VAl<sub>2</sub>Fe (Fmmm, No. 69) was studied in DFT-PBEsol, where its volume equals 13.3 A^3/atom.

Within DFT-PBEsol, NaScS<sub>2</sub> (R-3m, No. 166) is found to have a volume of 19.6 A^3/atom.

Within DFT-HSE06, SrIn<sub>2</sub>S<sub>4</sub> (I422, No. 97) is found to have a volume of 26.4 A^3/atom. When SrIn2S4 (Fddd) is measured, the volume is 25.66 Å³/atom (diffraction).

Within WC, Ba2PtAl (R3m) (remark: doubtful: it relaxed to a cell whose proportions differ from the given one's by over 8%) is found to have a volume of 35.7 A^3/atom.